## Br2ClCsPb (P4/mmm, no. 123)
PBEsol0 results
calculated Eg^dir: 3.201 eV
expt.: Br2ClCsPb (alloy, Pnma): band gap 2.59 eV